| Formula | Symmetry | System | Functional | Remark | Result | experimental value |
|---|---|---|---|---|---|---|
| MnPdPtSn | F-43m, no. 216 | pressurized to 4 GPa | DFT (r2SCAN) | - | density of states within about 0.2 eV of the Fermi energy 0.368 states/eV per atom; average electron speed at the Fermi level 8.329 10⁵ m/s; spin polarisation of the electronic states near the Fermi level -9.53 %; maximum atom-resolved spin moment 4.067 μ_B | - |
| Ag2AuSb4 | C2/m, no. 12 | cell parameters taken from Ag2AuIn4 | optB88-vdW | - | density of states within about 0.2 eV of the Fermi energy 0.460 states/eV per atom | - |
| CuInPd4 | C2/m, no. 12 | - | DFT-PBEsol | - | density of states within about 0.2 eV of the Fermi energy 0.450 states/eV per atom | - |
| AuRuSc2 | Fm-3m, no. 225 | cell parameters taken from Sc2RuPd | DFT-PBEsol | - | density of states within about 0.2 eV of the Fermi energy 0.551 states/eV per atom; average electron speed at the Fermi level 5.858 10⁵ m/s; polycrystalline shear modulus in the Voigt-Reuss-Hill approximation 35.19 GPa; Hill Young's modulus E_H 98.84 GPa; second-order elastic constant C11 189.3 GPa; second-order elastic constant C12 163.6 GPa | - |
| TiCo4Ge3 | I4/mmm | - | DFT (r2SCAN) | - | density of states within about 0.2 eV of the Fermi energy 0.250 states/eV per atom; spin polarisation of the electronic states near the Fermi level 75.94 %; maximum atom-resolved spin moment 1.054 μ_B | - |
| GaLiRhZn | Pm, no. 6 | uniaxially strained by +2.25% along [001] | DFT (r2SCAN) | - | density of states within about 0.2 eV of the Fermi energy 0.264 states/eV per atom; E(ε) − E(0) 2.801 meV/atom; longitudinal stress in uniaxial tension (+) or compression (−) 2.949 GPa | - |
| BaLaMn2S5 | P4/mmm, no. 123 | +1.5% biaxial strain parallel to (001) | vdW-DF-cx | - | density of states within about 0.2 eV of the Fermi energy 0.313 states/eV per atom; spin polarisation of the electronic states near the Fermi level 5.10 %; maximum atom-resolved spin moment 3.916 μ_B | - |
| Sc3CoAl3Ge2 | P-62m | - | DFT-PBEsol | - | density of states within about 0.2 eV of the Fermi energy 0.335 states/eV per atom; polycrystalline shear modulus in the Voigt-Reuss-Hill approximation 85.42 GPa; Hill Young's modulus E_H 203.4 GPa; second-order elastic constant C11 206.8 GPa; second-order elastic constant C12 52.40 GPa; second-order elastic constant C13 66.47 GPa | - |
| NbO4Ti | I-4m2, no. 119 | cell parameters taken from HfNbO4 | DFT-PBEsol | doubtful: the cells may be in different spin or electronic states, so their differences needn't come from the stated change | density of states within about 0.2 eV of the Fermi energy 0.682 states/eV per atom | - |
| S2SiSnY4 | I-4m2, no. 119 | - | PBEsol+U+SOC | - | density of states within about 0.2 eV of the Fermi energy 0.252 states/eV per atom | - |
| Au5GaP | P4/mmm, no. 123 | - | r²SCAN+rVV10 | - | density of states within about 0.2 eV of the Fermi energy 0.323 states/eV per atom | - |
| B2 TiRu | Pm-3m | +2.25% shear strain between [110] and [001] | hybrid DFT (HSE06) | - | density of states within about 0.2 eV of the Fermi energy 0.151 states/eV per atom; average electron speed at the Fermi level 8.566 10⁵ m/s | - |
| AlAsInSb | Pmmn, no. 59 | - | WC | - | density of states within about 0.2 eV of the Fermi energy 0.389 states/eV per atom | - |
| Mo3Ru4Zn | R-3m, no. 166 | - | N12 | - | density of states within about 0.2 eV of the Fermi energy 1.117 states/eV per atom | - |
| Nb3Ta5 | P4/mmm | - | r²SCAN-L | - | density of states within about 0.2 eV of the Fermi energy 1.425 states/eV per atom | - |
| Ag5Al4 | P-1, no. 2 | uniaxially strained by -1.5% along [001] | v2-sregTM | - | density of states within about 0.2 eV of the Fermi energy 0.206 states/eV per atom | - |
| CuInSn | C2/m, no. 12 | cell parameters taken from AuInSn | hybrid DFT (HSE06) | - | density of states within about 0.2 eV of the Fermi energy 0.425 states/eV per atom | - |
| AlBa3GeSn2 | Imm2, no. 44 | uniaxially strained by -4.5% along [100] | DFT (r2SCAN) | - | density of states within about 0.2 eV of the Fermi energy 0.503 states/eV per atom; E(ε) − E(0) 15.12 meV/atom; longitudinal stress in uniaxial tension (+) or compression (−) -3.126 GPa | - |
| C2HfW2 | R-3m, no. 166 | - | MS-PBEl | - | density of states within about 0.2 eV of the Fermi energy 0.427 states/eV per atom | - |
| TaMoRuIr5 | Pmm2 | - | DFT-PBEsol | - | density of states within about 0.2 eV of the Fermi energy 0.505 states/eV per atom | - |
| BaGa2Ni | Cmcm, no. 63 | [001]–[010] shear strain: +3.38% | r²SCAN+SOC | - | density of states within about 0.2 eV of the Fermi energy 0.564 states/eV per atom | - |
| Mn2AlB2 MAB phase | Cmmm | -2% uniaxial strain along [001] | HISS | doubtful: the run may have ended in a false, metastable or unconverged electronic or spin state | density of states within about 0.2 eV of the Fermi energy 0.164 states/eV per atom; spin polarisation of the electronic states near the Fermi level -14.96 %; maximum atom-resolved spin moment 0.931 μ_B; E(ε) − E(0) 5.956 meV/atom; longitudinal stress in uniaxial tension (+) or compression (−) -11.54 GPa | unstrained Mn2AlB2 (Cmmm): ordered moment = 0.71 μB (for Mn, 1.6 K, neutron powder diffraction) |
| HfN4Nb2Zr | P3m1, no. 156 | cell parameters taken from HfZrRu2N4 | rev-vdW-DF2 | - | density of states within about 0.2 eV of the Fermi energy 0.430 states/eV per atom | - |
| Ba2IrNiZn6 | R-3m | +2% uniaxial strain along [1-100], other dimensions held | DFT-PBEsol | - | density of states within about 0.2 eV of the Fermi energy 0.438 states/eV per atom; E(ε) − E(0) 2.494 meV/atom; longitudinal stress in uniaxial tension (+) or compression (−) 1.937 GPa | - |